1. Mn2CoS2O4 (No. 8), +0.8% uniaxial strain along [010]: rVV10 magnetization M 0.6 μB per atom
2. C5H3Br2N (Fmm2): BEEF-vdW cell volume per atom 17 Å³ per atom
3. SrPbZn2O2S2 (No. 156), +2.4% uniaxial strain along [11-20], other dimensions held: DD-r2SCANH lowest photon energy hν with α ≥ 10 μm⁻¹ 4.405 eV, reflectance at 589 nm 15.84 %, refractive index at 589 nm 2.322, Im(ñ) at 589 nm 0.000, refractive index at 193 nm 2.680, Im(ñ) at 193 nm 1.169
4. C7H4I2Se (P21/m), on the lattice of C7H4Br2Se: HSE06+D3(BJ) (remark: doubtful) hole conductivity effective mass (directional harmonic mean) 1.128 m0
5. CaC2-type yttrium dicarbide, +2% uniaxial strain along [110]: DFT-r2SCAN cell volume per atom 14 Å³ per atom; vs experimental value: unstrained YC2 (I4/mmm): volume 13.95 Å³/atom (diffraction)
6. Ba2PdO3 (Immm), on the lattice of Sr2PdO3: vdW-DF-cx calculated bandgap 0.0 eV
7. YSc2Pb4 (No. 71): DFT (LDA) electronic density of states near the Fermi level (within about 0.2 eV) 0.580 states/eV per atom
8. ScMn6Sn4Ge2 (No. 191): DFT-PBE unit cell dimension a 5.313 Å, cell length c 8.638 Å
9. In3Al3As4P2 (No. 8): PET-OMAD-S (machine-learned potential) (remark: without LO-TO splitting) highest-frequency Γ mode without LO–TO splitting 399 cm^-1
10. Mo3Co3Ag2 (No. 25): DFT-r2SCAN electronic density of states near the Fermi level (within about 0.2 eV) 0.843 states/eV per atom, spin polarization near EF -16.30 %, maximum local spin moment 1.982 μ_B
11. TiMo4Co (No. 12): DFT-r2SCAN mass per unit volume 9.042 g/cc, mean nearest-neighbor separation 2.645 Å, unit cell dimension a 9.629 Å, b-axis length 3.148 Å, cell length c 6.228 Å, lattice parameter β (conventional cell) 107.4 °
12. MoP (molybdenum phosphide) (No. 194), -2% biaxial strain in the (0001) plane: DFT-PBEsol cell volume per atom 14 Å³ per atom; vs experimental value: unstrained MoP (P-6m2): volume 14.35 Å³/atom (diffraction)
13. Na2ScBiSe2S2 (No. 10): DFT-PBEsol calculated direct gap Eg,dir 1.747 eV
14. Ag4Au5Zn (No. 10): PET-OMat-S (machine-learned potential) lowest zone-centre optic mode frequency (negative when imaginary) 32.54 cm^-1
15. YLuSb (P4/nmm), on the lattice of YScSb: DFT-PBEsol compression modulus 89 GPa
16. CaLaNi4As4 (P4/mmm): SevenNet-0 (machine-learned potential) formation energy -0.8 eV per atom
17. C22Br14 (No. 12): HSE06+D3 calculated direct gap Eg,dir 2.916 eV
18. CaCuSb (No. 194): DFT-r2SCAN unit cell dimension a 4.438 Å, cell length c 8.253 Å, mass per unit volume 5.318 g/cc, mean nearest-neighbor separation 2.805 Å; vs experimental value: a = 4.44, c = 8.14 Å (single crystal, single-crystal X-ray photographs)
19. Mo4AlRuN2 (No. 187), -1.5% uniaxial strain along [11-20]: MACE-MPA-0 (machine-learned potential) strain energy Es 2.274 meV atom⁻¹, σ (uniaxial, tension positive) -3.944 GPa
20. Hg2Cu2S3Te (No. 8): PET-OMAD-S (machine-learned potential) G_VRH 13.27 GPa, modulus of elasticity (Hill average) 37.25 GPa, polycrystalline Poisson's ratio ν (Hill average) 0.404, isotropic aggregate VP 3.437 km/s, S-wave velocity of the polycrystalline material 1.382 km/s, Debye temperature (elastic) 165.1 K
21. Zr5Cd2C3 (No. 166): DFT (LDA) electronic density of states near the Fermi level (within about 0.2 eV) 0.474 states/eV per atom
22. Lu2PN2 (I4/mmm): DFT-r2SCAN electronic density of states near the Fermi level (within about 0.2 eV) 0.370 states/eV per atom
23. MgNa2SnTe4 (I-4): DFT-r2SCAN (remark: doubtful: it relaxed to a cell whose proportions differ from the given one's by over 8%) compression modulus 19 GPa
24. Mg3S2Se (P-4m2): DFT-HSE06 (remark: doubtful) hole conductivity effective mass (directional harmonic mean) 1.096 m0